{"compound": "Cr2B", "space_group": "I4/mcm", "method": "HSE06 hybrid DFT", "mean atomic volume [A^3/atom]": 9.0, "lab value": "volume 9.67 Å³/atom (diffraction)"}
{"compound": "rhodium metal", "method": "AM05", "mean atomic volume [A^3/atom]": 13.5, "lab value": "volume 13.75 Å³/atom (diffraction)"}
{"compound": "BaCd3O4", "space_group": "#65", "method": "MACE-MPA-0 (machine-learned potential)", "mean atomic volume [A^3/atom]": 15.5}
{"compound": "InGa6P4As3", "space_group": "R3m", "method": "optB86b-vdW", "calculated band gap E_g [eV]": 0.71}
{"compound": "ordered AlAs0.8Sb0.2", "space_group": "#82", "method": "HSE06 hybrid DFT", "calculated band gap E_g [eV]": 2.00}
{"compound": "C2H5AsO2", "space_group": "#1", "system": "under 4 GPa", "method": "DSH", "calculated E_g (direct) [eV]": 7.020}
{"compound": "SrCdYTaO6", "space_group": "#216", "method": "SevenNet-0 (machine-learned potential)", "lowest q = 0 optical phonon frequency ν_opt (minus sign if imaginary) [cm⁻¹]": -298.5}
{"compound": "C20H16Br2", "space_group": "#2", "system": "-0.75% equibiaxial strain in (001)", "method": "HSE06+D3", "mean atomic volume [A^3/atom]": 10.6, "lab value": "unstrained C20H16Br2 (P-1): volume 10.60 Å³/atom (133 K, diffraction)"}
{"compound": "TiAlB4", "space_group": "#191", "system": "+3% equibiaxial strain in (11-20)", "method": "CHGNet 0.3.0 (machine-learned potential)", "mean atomic volume [A^3/atom]": 8.8}
{"compound": "V2Co", "space_group": "#140", "method": "DFT (PBEsol)", "density of electronic states g(E) within roughly 0.2 eV on either side of the Fermi level [states/eV per atom]": 1.108, "isotropic shear modulus μ (Hill approximation) [GPa]": 71.32, "isotropic Young's modulus in the Voigt–Reuss–Hill (VRH) scheme [GPa]": 193.5, "elastic stiffness constant C11 [GPa]": 325.3, "elastic stiffness constant C12 [GPa]": 191.6, "elastic stiffness constant C13 [GPa]": 147.6}
{"compound": "SrPdSb2O6", "space_group": "R3", "method": "r2SCAN meta-GGA", "remark": "doubtful: two programs disagree under PBEsol", "hole effective mass m_h* harmonically averaged over directions [m₀]": 4.405, "elastic stiffness constant C11 [GPa]": 88.05, "elastic stiffness constant C12 [GPa]": 74.40, "elastic stiffness constant C33 [GPa]": 17.57}
{"compound": "Ru4Si3Ge", "space_group": "R3", "system": "+2.4% uniaxial strain along [1-100]", "method": "HSE06 hybrid DFT", "length of lattice vector c [angstrom]": 8.211, "density [g/cc]": 8.758, "⟨d_NN⟩ [angstrom]": 2.384, "minimum first-shell distance around Ge [angstrom]": 2.401, "distance from germanium to the furthest atom in its first coordination sphere [angstrom]": 3.009, "avg. transverse strain ε_T [%]": -0.621}
{"compound": "Sc5Ag4Al", "space_group": "#123", "method": "r2SCAN meta-GGA", "formation energy from the elements [eV atom⁻¹]": -0.33}
{"compound": "ordered Ba0.5Sr0.5ScF5", "space_group": "#5", "method": "HSE06 hybrid DFT", "calculated E_g (direct) [eV]": 9.021}
{"compound": "CdPb3S3Se", "space_group": "#47", "method": "DFT (PBEsol)", "mean atomic volume [A^3/atom]": 25.0}
{"compound": "Ba2ScBiN6", "space_group": "P4/mmm", "system": "+1.6% uniaxial strain along [110]", "method": "HSE06 hybrid DFT", "mean atomic volume [A^3/atom]": 15.9}
{"compound": "LaAlGa2O6", "space_group": "R-3", "method": "r2SCAN meta-GGA", "hole effective mass m_h* harmonically averaged over directions [m₀]": 1.634}
{"compound": "Hg2Mg4S2Te3Se", "space_group": "Cm", "method": "PET-OMat-S+D3(BJ) (machine-learned potential)", "remark": "without LO-TO splitting", "highest phonon wavenumber at q = 0 (without LO–TO splitting) [cm⁻¹]": 357}
{"compound": "BaLaPSe", "space_group": "#160", "method": "HSE06 hybrid DFT", "calculated E_g (direct) [eV]": 1.621, "hole effective mass m_h* harmonically averaged over directions [m₀]": 0.545}
{"compound": "BaAl2TiO6", "space_group": "R-3", "method": "SevenNet-l3i5+D3(BJ) (machine-learned potential)", "isotropic shear modulus μ (Hill approximation) [GPa]": 53.30, "isotropic Young's modulus in the Voigt–Reuss–Hill (VRH) scheme [GPa]": 138.4, "elastic stiffness constant C11 [GPa]": 274.6, "elastic stiffness constant C12 [GPa]": 90.70, "elastic stiffness constant C13 [GPa]": 35.59, "elastic stiffness constant C33 [GPa]": 188.5}
{"compound": "Co2NiGe3", "space_group": "#123", "method": "DFT (PBEsol)", "density [g/cc]": 8.998, "⟨d_NN⟩ [angstrom]": 2.502, "lattice parameter along the a axis [angstrom]": 2.881, "length of lattice vector c [angstrom]": 8.771, "average Ge-site bond length (8 nearest neighbors) [angstrom]": 2.507}
{"compound": "Sr2MgTe3", "space_group": "P-3m1", "system": "P3m1 order with 17% unlike pairs", "method": "SevenNet-0 (machine-learned potential)", "formation energy from the elements [eV atom⁻¹]": -1.42}
{"compound": "ordered CuAlSe1.75S0.25", "space_group": "#44", "method": "WC", "remark": "doubtful: it includes the strain energy of another functional's geometry", "formation energy from the elements [eV atom⁻¹]": -0.59}
{"compound": "Lu4CTe3", "space_group": "#65", "method": "BLYP", "density of electronic states g(E) within roughly 0.2 eV on either side of the Fermi level [states/eV per atom]": 0.340}